Q: What does DFT-PBEsol give for orthorhombic Mo₄IrPt₂Ag [Pmm2]?
A: The computed band gap is 0.00 eV.

Task: estimate the rev-vdW-DF2 result for monoclinic ScB₂N₃ [C2/m] (lattice fixed to that of AlB₂N₃) (remark: doubtful: the cells may differ in a second way, such as a distortion that only some of them made, so their differences needn't come from the stated change).
Answer: electron effective mass 0.86 electron masses

Q: What does DFT-PBEsol give for tetragonal Ba₂HgCuO₄ [P4/mmm]?
A: The volume is 18.0 Å³ per atom.

Q: What does DFT-PBEsol give for tetragonal Mg₇La [P4/mmm] (+1% (001) biaxial strain)?
A: The strain normal to the (001) plane is -1.135 %.

Task: estimate the Tersoff (force field) result for B3 ZnO (+3% [111] uniaxial strain, lateral dimensions fixed) (remark: without LO-TO splitting).
Answer: highest zone-center phonon 636 cm⁻¹
In experiments on ZnO (P63mc), the highest zone-centre phonon is 552 cm⁻¹ (the silent B1 mode, at 10 K, by inelastic neutron scattering, on a single crystal).

Q: What does DFT-PBEsol give for cubic Li₂AgSn [Fm3̄m]?
A: The formation energy is -0.31 eV per atom.

Task: estimate the DFT-PBE result for orthorhombic TiPtSiGe [Pmn2₁] (+3% [100] uniaxial strain).
Answer: energy relative to the unstrained cell 4.808 meV/atom and uniaxial stress, positive in tension 3.245 GPa

Q: What does DFT-PBE give for orthorhombic CrVTe₄ [Imma] (at 2 GPa)?
A: The magnetic moment is 0.63 μB per atom.

Q: What does PET-OMAD-S (machine-learned potential) give for SrZrSe3 [P63/mmc] (remark: without LO-TO splitting)?
A: The highest zone-center phonon is 295 cm⁻¹.

Task: estimate the PET-OMat-S (machine-learned potential) result for trigonal TaNbVN₃ [P3m1] (-1.5% [0001] uniaxial strain).
Answer: energy relative to the unstrained cell 5.089 meV/atom and uniaxial stress, positive in tension -10.81 GPa

Task: estimate the DFT-PBE result for tetragonal NbO₂ [I4₁/amd].
Answer: density of states within about 0.2 eV of the Fermi level 0.243 states/eV per atom

Task: estimate the optB88-vdW result for TaPtSe4 [C2/c] (+1.5% uniaxial strain along [010]).
Answer: density of states within about 0.4 eV of the Fermi level 0.501 states/eV per atom

Q: What does PW91 give for rhombohedral BiRuO₃ [R3c] (+3% (0001) biaxial strain)?
A: The density of states within about 0.2 eV of the Fermi level is 0.652 states/eV per atom.

Q: What does DFT-PBEsol give for rhombohedral YInN₂ [R3̄m]?
A: The static dielectric constant is 36.4.

Task: estimate the PBE0@PBE result for a sheet of SnBiSbTe4 (+3% biaxial strain in its plane).
Answer: computed smallest direct gap 1.537 eV

Task: estimate the DFT-PBE result for Sn3Si2GeO12 [P1].
Answer: electron effective mass 0.48 electron masses

Task: estimate the DFT-PBEsol result for a free-standing 2D crystal of In₂Te₃ (lattice fixed to that of Sb₂Te₃).
Answer: electron affinity 4.07 eV

Task: estimate the DFT (LDA) result for monoclinic TiCl₄ [P2/c].
Answer: computed band gap 2.25 eV

Task: estimate the DFT (LDA) result for monoclinic ordered VTa₀.₅Nb₀.₅O₄ [C2/m].
Answer: formation energy -2.91 eV per atom

Task: estimate the DFT-PBEsol result for L12 Pd3Au [Pm-3m] (-2% biaxial strain in the (110) plane).
Answer: volume 14.9 Å³ per atom

Q: What does PET-OMAD-S (machine-learned potential) give for monoclinic YScIn₂N₄ [Pm] (remark: without LO-TO splitting)?
A: The highest zone-center phonon is 608 cm⁻¹.

Task: estimate the DFT (r2SCAN) result for tetragonal CaTiO₃ (+2.4% (001) biaxial strain).
Answer: energy relative to the unstrained cell 12.10 meV/atom and mean in-plane stress, positive in tension 7.311 GPa

Task: estimate the SCAN result for KAlZr2O6 [Amm2] (remark: doubtful).
Answer: hole mass (harmonic mean over directions) 2.500 m_e

Task: estimate the DFT-PBE result for CdZnTe2 [R3m] (-2% biaxial strain in the (0001) plane).
Answer: hole mass (harmonic mean over directions) 0.164 m_e, energy relative to the unstrained cell 6.391 meV/atom and mean in-plane stress, positive in tension -1.576 GPa